CuAuZr (space group #187) by MACE-MPA-0 (machine-learned potential) → volume 17.4 Å³/atom
CaSrBa2 (space group #216) by hybrid DFT (HSE06) → computed bandgap energy 0.00 eV
Zn5CdS4Se2 (space group #6), substitutional Bi on the Se site (site 1 of 2), sublattice concentration 1/4 by RS-DDH (remark: doubtful) → M_tot per cell 0.500 μB, maximum site-projected spin moment 0.168 μB
Fe2Ni7 (space group P-31m), (0001) surface, 6.0 Å film by hybrid DFT (HSE06) → computed bandgap energy 0.00 eV
InNa4Br5 (space group #87), (001) facet, thickness t = 12.2 Å by r²SCAN+rVV10 → computed bandgap energy 3.66 eV
Zn4Ag4Ba (space group #87), (101) facet, thickness t = 8.1 Å by r²SCAN+SOC → electronic DOS in a window of about ±0.2 eV centered on the Fermi energy 0.385 states/eV per atom
InPdTi6 (space group #200), neutral In monovacancy, vs. pure elements, 32 atoms/cell by BLYP (remark: doubtful: it includes the strain energy of another functional's geometry) → formation enthalpy 2.16 eV
In3P2As (space group #5) by PET-OMAD-S (machine-learned potential) (remark: without LO-TO splitting) → highest optical phonon frequency at Γ 328 cm^-1
ilmenite-type zinc metagermanate, substitutional Cu on the Ge site, sublattice concentration 1/8 by GAM → energy of substitution 5.47 eV
BiMnCuSe3 (space group #11) by r²SCAN+rVV10 (remark: not the ground state; doubtful: it includes the strain energy of another functional's geometry) → formation energy per atom -0.47 eV per atom
NiYLa2 (space group #99), (110) facet, thickness t = 7.4 Å by r²SCAN+rVV10 → computed bandgap energy 0.00 eV
SnRhZrLi (space group #216), neutral Li on the Zr site, calculated in a cell of 32 atoms by DFT (PBEsol) → computed largest Eg near the Fermi energy 1.189 eV, computed E_LUMO − E_HOMO 0.000 eV
Ag2C2N2TeS (space group #31) by PET-MAD-S 1.6 (machine-learned potential) → volume 23.0 Å³/atom
ScAlO3 (scandium aluminate), (010) slab, ~8 Å thick, indexed on the ordered crystal's axes by HISS+SOC → EA 1.34 eV
Cu2ZnSnS4 (copper zinc tin sulfide) (space group #82), substitutional O on the S site, sublattice concentration 1/16 by DFT (r2SCAN) → energy of substitution -0.50 eV
HfTi2Ge2 (space group P4/mbm), neutral C interstitial, 30-atom cell, from the pure elements by PET-MAD-S 1.6 (machine-learned potential) → formation enthalpy -0.07 eV
AlBiTe3 (space group #11), (010) facet, thickness t = 4.1 Å by MS0 → EA 3.66 eV
NiIrGe2Si2 (space group #166) by hybrid DFT (HSE06) → electronic DOS in a window of about ±0.4 eV centered on the Fermi energy 0.233 states/eV per atom
stannite SnHgCu2S4 by hybrid DFT (HSE06) → computed largest Eg near the Fermi energy 0.693 eV, computed E_LUMO − E_HOMO 0.693 eV [measured: optical gap = 0.9 eV (at an unstated temperature)]
BiCuSrSe3 (space group #11), (010) facet, thickness t = 6.1 Å by DFT (PBEsol) → E_surf 0.61 J/m²
Y2PTe (space group #160), substitutional S on the P site, with 14.3% sulfur by hybrid DFT (HSE06) → electronic DOS in a window of about ±0.4 eV centered on the Fermi energy 0.375 states/eV per atom
BiTa3K4O12 (space group #229) by MACE-MPA-0 (machine-learned potential) → volume 13.6 Å³/atom
ScInAl2N4 (space group P3m1), neutral In-on-Sc antisite (site 2 of 2), 48-atom cell by rVV10 → computed largest Eg near the Fermi energy 0.898 eV, computed E_LUMO − E_HOMO 0.898 eV
Sc2Ge2Te5 (space group #160), neutral Ge self-interstitial, vs. pure elements, 36 atoms/cell by rVV10 → formation enthalpy 0.90 eV